Calculated properties

r²SCAN gives GaAlSbAs [Pm] (remark: doubtful: it includes the strain energy of another functional's geometry) an E_f of -0.35 eV atom⁻¹.

rev-vdW-DF2 predicts that a sheet of Ge4SSeTe2 [Pm, No. 6] (1L) has an E_f of -0.10 eV atom⁻¹.

PBEsol predicts that Al5Mo [P6322, No. 182] has an E_f of -0.24 eV atom⁻¹.

PBE predicts that a sheet of 1T-hafnium disulfide (1L) (remark: doubtful: it includes the strain energy of another functional's geometry) has an E_f of -1.63 eV atom⁻¹.

rev-vdW-DF2 gives a sheet of GeSb2Te4 [R3m] (1 layer) an E_f of -0.06 eV atom⁻¹.

PBE+D3(BJ) gives Mo3Se2S4 [P1] an E_f of -0.90 eV atom⁻¹.

r2SCAN+rVV10 predicts that theta-aluminum oxide (remark: doubtful: it includes the strain energy of another functional's geometry) has an E_f of -3.39 eV atom⁻¹. Measurements on Al2O3 (R-3c) find a formation enthalpy of -1675 kJ/mol (298.15 K).

PBE+D3(BJ) gives a sheet of SnHfZr2Te8 [P2/m, No. 10] (1L) an E_f of -0.50 eV atom⁻¹.